HSEsol run on geikielite (magnesium titanium trioxide) in R-3, (0001)-oriented surface, slab thickness = 14.0 Å finished: computed smallest direct gap = 3.760 eV [expt.: bulk MgTiO3 (R-3): band gap = 3.7 eV (298 K)]
PBE0@PBE run on Li2Bi2Se3S in Imm2, (100)-oriented surface, slab thickness = 14.0 Å finished: computed smallest direct gap = 1.861 eV
HSE06@PBE run on Ge3Si in P63mc, (10-10) surface, 3.5 Å film, hydrogen-capped finished: computed smallest direct gap = 2.370 eV
HSE06+D3(BJ) run on Ga5PAs4 in R3m, (11-20) surface, 6.0 Å film finished: computed smallest direct gap = 1.216 eV [expt.: GaP0.2As0.8 (alloy, F-43m): band gap = 1.67 eV (polycrystal, 1e+17 carriers per cm³, 300 K, direct, electroreflectance)]
HSE06@PBE run on YTlBr4 in Cmmm finished: computed smallest direct gap = 3.932 eV
DFT (LDA) run on InAl4As4Sb in Imm2, (010)-oriented surface, slab thickness = 8.2 Å finished: computed smallest direct gap = 1.194 eV
DFT (PBE) run on SnGe4STe4 in Cm, (010)-oriented surface, slab thickness = 6.3 Å finished: computed smallest direct gap = 0.666 eV
rev-vdW-DF2 run on theta-Al2O3 in C2/m, (100) surface, 5.8 Å film finished: computed smallest direct gap = 4.267 eV [expt.: bulk Al2O3 (α (sapphire), R-3c): band gap = 8.8 eV]
PW91 run on Mg2ZnO3 in P-3m1 finished: computed smallest direct gap = 3.255 eV
DFT (LDA) run on In3GaSe4 in Pm (remark: doubtful: the gap is so narrow that the bands may be crossed or inverted) finished: computed smallest direct gap = 0.099 eV
DFT (PBE) run on Ge2SiC3 in Cm, (010)-oriented surface, slab thickness = 6.4 Å finished: computed smallest direct gap = 0.595 eV
DFT (r2SCAN) run on GeSiO4 in Cmmm, (100)-oriented surface, slab thickness = 12.3 Å finished: computed smallest direct gap = 3.719 eV
rev-vdW-DF2 run on SnSi2Ge3 in Pmn21, (100)-oriented surface, slab thickness 6.2 Å, H-passivated finished: computed smallest direct gap = 1.588 eV
PBE0@PBE run on antimony(III) sulfide (Sb2S3) in Pnma, sheet, 2-layer-thick film finished: computed smallest direct gap = 2.540 eV [expt.: bulk Sb2S3 (Pnma): smallest direct gap = 1.72 eV (single crystal, optical absorption)]
hybrid DFT (HSE06) run on WMoS3Se in Cm, sheet, 2 layers finished: computed smallest direct gap = 1.904 eV
WC run on CdI2-type hafnium(IV) selenide, sheet, 4-layer-thick film finished: computed smallest direct gap = 1.378 eV [expt.: bulk HfSe2 (1T, P-3m1): smallest direct gap = 2.02 eV (reflectivity)]
GLLB-SC run on ZnCl2 in R-3m, sheet, 4 layers finished: computed smallest direct gap = 6.891 eV
DFT (r2SCAN) run on aluminium arsenide (AlAs), (110)-oriented surface, slab thickness = 10.1 Å finished: computed smallest direct gap = 1.604 eV [expt.: bulk AlAs (F-43m): smallest direct gap = 3.13 eV]
DFT (r2SCAN) run on Hf2N2O in I4/mmm, (101)-oriented surface, slab thickness = 7.4 Å finished: computed smallest direct gap = 3.453 eV
HSEsol run on marcasite-type iron diselenide in Pnnm finished: computed smallest direct gap = 2.172 eV
HSE06@PBE run on HfSiO4 in I41/amd, (110) surface, 9.4 Å film finished: computed smallest direct gap = 6.202 eV
DFT (PBE) run on zinc-blende GaSb in F-43m, (110) surface, 13.2 Å film finished: computed smallest direct gap = 0.522 eV [expt.: bulk GaSb (sphalerite, F-43m): band gap = 0.7 eV]
PBE0@PBE run on β-trisilicon tetranitride, (0001)-oriented surface, slab thickness = 7.3 Å finished: computed smallest direct gap = 4.084 eV [expt.: bulk Si3N4 (γ, spinel, Fd-3m): band gap = 5.05 eV]
PBE0@PBE run on Ga3TeSe2 in Cm finished: computed smallest direct gap = 1.814 eV
rev-vdW-DF2 run on Ga2AlAs3 in Imm2, (100) surface, 10.1 Å film finished: computed smallest direct gap = 1.216 eV
LDA+U run on MgZn4S5 in R3m, (11-20)-oriented surface, slab thickness = 7.8 Å finished: computed smallest direct gap = 2.846 eV
GLLB-SC run on B3 aluminum monophosphide, (110)-oriented surface, slab thickness = 5.8 Å finished: computed smallest direct gap = 1.650 eV [expt.: bulk AlP (F-43m): smallest direct gap = 3.62 eV]
PBE+D4 run on chalcopyrite copper indium selenide in I-42d, (110)-oriented surface, slab thickness = 6.2 Å finished: computed smallest direct gap = 0.964 eV [expt.: bulk CuInSe2 (chalcopyrite, I-42d): band gap = 1.02 eV (300 K)]
PBE0@PBE run on gallium monoarsenide (GaAs) in R-3m, (0001)-oriented surface, slab thickness = 6.7 Å finished: computed smallest direct gap = 2.716 eV [expt.: bulk GaAs (sphalerite, F-43m): band gap = 1.43 eV (at Γ)]
optB86b-vdW run on orthorhombic lead dichloride, (100)-oriented surface, slab thickness = 15.1 Å finished: computed smallest direct gap = 2.883 eV [expt.: bulk PbCl2 (orthorhombic, Pnma): band gap = 4.86 eV (5 K, from n=1 and n=2 excitons, assumed hydrogenic, exciton series)]
DFT (PBEsol) run on alpha-cristobalite GeO2 in P41212, (100) surface, 7.5 Å film finished: computed smallest direct gap = 2.680 eV [expt.: bulk GeO2 (rutile, P42/mnm): band gap = 4.68 eV (10 K, optical absorption)]
PBE0@PBE run on CaCd2As2 in P-3m1, (11-20) surface, 8.9 Å film finished: computed smallest direct gap = 1.513 eV